GAM predicts that LiICl2 in P63/mmc, no. 194 (remark: doubtful: the cell is unstable against strain in DFT) has an elastic constant C11 of 19.31 GPa, an elastic constant C12 of 14.73 GPa, an elastic constant C13 of 11.63 GPa, an elastic constant C33 of 79.69 GPa and an elastic constant C44 of -2.53 GPa.

WC predicts that Cd2InPN4 in Pmn21, no. 31 (remark: doubtful: the gap is so narrow that the bands may be inverted) has a mean electron effective mass of 0.18 electron masses.

r2SCAN predicts that Nb3Sb in Pm-3n, no. 223 (at 4 GPa) has a shear modulus (Hill average) of 94.99 GPa, a Young's modulus (Hill average) of 245.8 GPa, an elastic constant C11 of 361.3 GPa, an elastic constant C12 of 117.2 GPa, an elastic constant C44 of 80.27 GPa and a Poisson's ratio (Hill average) of 0.294.

HISS predicts that TaNbSb2O10 in Amm2, no. 38 has a lowest optical phonon at the zone centre (negative if imaginary) of 73.81 cm⁻¹.

PBEsol gives TiMoN2 in P-6 (remark: without LO-TO splitting) a highest zone-center phonon frequency of 695 cm⁻¹.

HSE06 predicts that HgZn3SeTe3 in P3m1, no. 156 has a calculated band gap of 0.70 eV.

SevenNet-0 (machine-learned potential) gives Ta3Pd2 in I4/mmm, no. 139 (-2% isotropic strain within the (001) plane) (remark: without LO-TO splitting) a highest zone-center phonon frequency of 181 cm⁻¹.

OFR2 gives BaLaCu2Ge2 in P-3m1, no. 164 a density of states within about 0.2 eV of the Fermi level of 0.501 states/eV per atom.

In the lab, SrTe (Fm-3m) at ambient pressure shows a smallest direct gap of 3.6 eV (optical spectroscopy). HSE06 predicts that SrTe in P63/mmc, no. 194 (at 6 GPa) has a calculated band gap of 2.28 eV.

PBEsol gives Fr6Se2IBr in P-6m2, no. 187 (-1% isotropic strain within the (0001) plane) a lowest optical phonon at the zone centre (negative if imaginary) of -30.31 cm⁻¹, a mean electronic relative permittivity of 3.611 and a long-wavelength refractive index (mean over directions) of 1.900.

HSE06+D3(BJ) predicts that VCdI4 in C2/m, no. 12 has a calculated band gap of 2.31 eV.

PBEsol gives Rb4TeSeS4 in Cm, no. 8 (remark: without LO-TO splitting) a highest zone-center phonon frequency of 345 cm⁻¹.

HSE06 predicts that MgAgCl3 in P-31m (+2.4% biaxial strain in the (11-20) plane, other dimensions held) has a calculated band gap of 4.55 eV.

SCAN+rVV10 gives Cs2CdSeS in Ima2, no. 46 a formation energy of -1.20 eV per atom.

PBEsol predicts that Ga5PAs4 in I-4m2, no. 119 (-0.8% isotropic strain within the (001) plane) (remark: without LO-TO splitting) has a highest zone-center phonon frequency of 354 cm⁻¹.

HSE06 gives ZrHfAlC in P-3m1, no. 164 a volume of 16.9 Å³ per atom.

rVV10 gives LaPtAlSi2 in I4mm, no. 107 a volume of 19.7 Å³ per atom.

r2SCAN+SOC predicts that RbMgAsBr6 in P312 has a volume of 35.3 Å³ per atom.

OFR2 predicts that BeZnSe2 in P3m1, no. 156 has a volume of 19.7 Å³ per atom.

DD-r2SCANH gives sulvanite Cu3NbS4 in P-43m a calculated band gap of 2.95 eV.

PBEsol gives MgIn2O4 in Cmcm, no. 63 a formation energy of -1.84 eV per atom.

PBEsol predicts that TiNb3Mo2C3 in P3m1, no. 156 has a formation energy of -0.47 eV per atom.

PET-OMat-S (machine-learned potential) gives RbCO3 in R-3c, no. 167 (-3.6% isotropic strain within the (11-20) plane) a lowest optical phonon at the zone centre (negative if imaginary) of 25.66 cm⁻¹.

PBEsol predicts that Mn3FeAg2Al6 in I4mm, no. 107 has a density of 6.128 g/cm³, a mean distance to the nearest neighbour of 2.556 Å, a lattice constant a of 3.959 Å, a lattice constant c of 20.69 Å, a mean distance from Fe to its 8 nearest neighbours of 2.494 Å and a mean distance from Mn to its 8 nearest neighbours of 2.532 Å.